Computed values

We ran r²SCAN+U on Lu2VO5 [C2/m] and found that its largest atomic moment is 0.76 μB, its magnetisation is 0.00 T and its lead of parallel spins over the best other order is -36 meV per magnetic atom.
We ran r2SCAN on Co6B [Pbcm] and found that its largest atomic moment is 1.98 μB, its magnetisation is 1.63 T, its size of the spin polarisation at Fermi level is 60 % and its lead of parallel spins over the best other order is 119 meV per magnetic atom.
When Cu5O4 [P-1] is calculated with r²SCAN+U, the largest atomic moment is 0.62 μB, the magnetisation is 0.00 T and the lead of parallel spins over the best other order is -39.9 meV per magnetic atom.
When SrNb [Cmcm] is calculated with r2SCAN, the largest atomic moment is 0.56 μB, the magnetisation is 0.00 T, the size of the spin polarisation at Fermi level is 0.00 % and the lead of parallel spins over the best other order is -8 meV per magnetic atom.
When CrFe3As3 [P63/mmc] is calculated with r²SCAN+rVV10, the largest atomic moment is 3.20 μB, the magnetisation is 1.18 T, the size of the spin polarisation at Fermi level is 3 % and the lead of parallel spins over the best other order is 14 meV per magnetic atom.
We ran r2SCAN on BaRuF5 [P21/c] (remark: the magnetic order is undecided) and found that its largest atomic moment is 0.68 μB, its magnetisation is 0.12 T and its lead of parallel spins over the best other order is 0.0 meV per magnetic atom.
We ran r²SCAN+rVV10 on CoGaSn2Sb3 [P1] (remark: the magnetic order is undecided) and found that its largest atomic moment is 0.74 μB, its magnetisation is 0.01 T and its lead of parallel spins over the best other order is 0.0 meV per magnetic atom.
When lithium superoxide [Pbca] is calculated with r2SCAN (remark: the magnetic order is undecided), the largest atomic moment is 0.31 μB, the magnetisation is 0.00 T and the lead of parallel spins over the best other order is 0.0 meV per magnetic atom.
When Fe3Al2Ge [P63/mmc] is calculated with r2SCAN, the largest atomic moment is 2.31 μB, the magnetisation is 0.00 T, the size of the spin polarisation at Fermi level is 0.00 % and the lead of parallel spins over the best other order is -54 meV per magnetic atom.
We ran r2SCAN on FeInO3 [R32] and found that its largest atomic moment is 3.85 μB, its magnetisation is 0.00 T and its lead of parallel spins over the best other order is -143 meV per magnetic atom.
When YFeGeH [P4/nmm] is calculated with PBEsol, the largest atomic moment is 1.43 μB, the magnetisation is 0.00 T, the size of the spin polarisation at Fermi level is 0.00 % and the lead of parallel spins over the best other order is -29 meV per magnetic atom.
When Mn2SiO4 [I-42d] is calculated with r2SCAN, the largest atomic moment is 4.01 μB, the magnetisation is 0.00 T and the lead of parallel spins over the best other order is -81 meV per magnetic atom. In the lab, Mn2SiO4 (tephroite, Pnma) shows an ordered moment of 2.56 μB (single crystal, for Mn, 20 K, M1 site, antiferromagnetic component, in applied magnetic field, polarized neutron diffraction).
When V3Zn [Pm-3n] is calculated with r2SCAN, the largest atomic moment is 1.17 μB, the magnetisation is 0.00 T, the size of the spin polarisation at Fermi level is 0.00 % and the lead of parallel spins over the best other order is -17.5 meV per magnetic atom.
We ran PBE0 on BaMn3FeF11 [P63] and found that its largest atomic moment is 4.27 μB, its magnetisation is 0.51 T and its lead of parallel spins over the best other order is -32 meV per magnetic atom.
When La2V5Sb3 [Amm2] is calculated with r²SCAN+rVV10 (remark: the magnetic order is undecided), the largest atomic moment is 1.99 μB, the magnetisation is 0.05 T, the size of the spin polarisation at Fermi level is 9 % and the lead of parallel spins over the best other order is -2 meV per magnetic atom.
We ran r²SCAN+U on CuMn2O3 [P-1] and found that its largest atomic moment is 4.06 μB, its magnetisation is 0.00 T and its lead of parallel spins over the best other order is -24 meV per magnetic atom.
We ran r2SCAN on MgHfMn2 [P3] and found that its largest atomic moment is 3.51 μB, its magnetisation is 0.00 T and its size of the spin polarisation at Fermi level is 0.00 %.
When Zr4Mn7Be [P-3m1] is calculated with r2SCAN (remark: the magnetic order is undecided), the largest atomic moment is 3.34 μB, the magnetisation is 0.14 T, the size of the spin polarisation at Fermi level is 6 % and the lead of parallel spins over the best other order is -61 meV per magnetic atom.
We ran r²SCAN+U on SrMnWO6 [P2/c] and found that its largest atomic moment is 2.49 μB, its magnetisation is 0.00 T and its lead of parallel spins over the best other order is -12 meV per magnetic atom.
When ScMgNi5 [P1] is calculated with r2SCAN (remark: the magnetic order is undecided), the largest atomic moment is 0.35 μB, the magnetisation is 0.14 T, the size of the spin polarisation at Fermi level is 39 % and the lead of parallel spins over the best other order is 1 meV per magnetic atom.
When CoGa2Se3 [Pm] is calculated with r²SCAN+rVV10, the largest atomic moment is 2.11 μB, the magnetisation is 0.16 T and the size of the spin polarisation at Fermi level is 61 %.
We ran r²SCAN+rVV10 on YBiCoS5 [P1] and found that its largest atomic moment is 2.18 μB, its magnetisation is 0.00 T and its lead of parallel spins over the best other order is -113 meV per magnetic atom.
When Rh5AuC4 [P21/c] is calculated with r2SCAN (remark: the magnetic order is undecided), the largest atomic moment is 0.23 μB, the magnetisation is 0.03 T, the size of the spin polarisation at Fermi level is 1 % and the lead of parallel spins over the best other order is 0.0 meV per magnetic atom.
When Ba2MgIrO6 [R-3m] is calculated with r2SCAN, the largest atomic moment is 1.13 μB, the magnetisation is 0.00 T and the lead of parallel spins over the best other order is -41 meV per magnetic atom.
We ran r²SCAN+U on copper monoxide [P42/m] and found that its largest atomic moment is 0.66 μB, its magnetisation is 0.00 T and its lead of parallel spins over the best other order is -34.4 meV per magnetic atom. In experiments on CuO (monoclinic tenorite, AF1 collinear AFM phase, C2/c), the ordered moment is 0.68 μB (for Cu, neutron diffraction).
We ran r2SCAN on K3Mn4Ta3O17 [P3m1] and found that its largest atomic moment is 2.46 μB, its magnetisation is 0.00 T and its lead of parallel spins over the best other order is -12 meV per magnetic atom.
When Cr2InSi [P-1] is calculated with r2SCAN, the largest atomic moment is 3.14 μB, the magnetisation is 0.00 T, the size of the spin polarisation at Fermi level is 0.00 % and the lead of parallel spins over the best other order is -242 meV per magnetic atom.
When Ba2MnAlN3 [C2/c] is calculated with r2SCAN, the largest atomic moment is 3.21 μB, the magnetisation is 0.00 T and the lead of parallel spins over the best other order is -103 meV per magnetic atom.
When TiCrB4 [P6/mmm] is calculated with r2SCAN, the largest atomic moment is 2.05 μB, the magnetisation is 0.47 T, the size of the spin polarisation at Fermi level is 61 % and the lead of parallel spins over the best other order is 25 meV per magnetic atom.
When FePd2Pt [P4/mmm] is calculated with r2SCAN, the largest atomic moment is 3.56 μB, the magnetisation is 0.92 T, the size of the spin polarisation at Fermi level is 41 % and the lead of parallel spins over the best other order is 28 meV per magnetic atom.
We ran r²SCAN+U on NiPd2F6 [P21/c] and found that its largest atomic moment is 1.74 μB, its magnetisation is 0.00 T and its lead of parallel spins over the best other order is -16 meV per magnetic atom.
When Mn4Si3 [Cmcm] is calculated with r2SCAN (remark: the magnetic order is undecided), the largest atomic moment is 3.28 μB, the magnetisation is 0.17 T and the size of the spin polarisation at Fermi level is 49 %.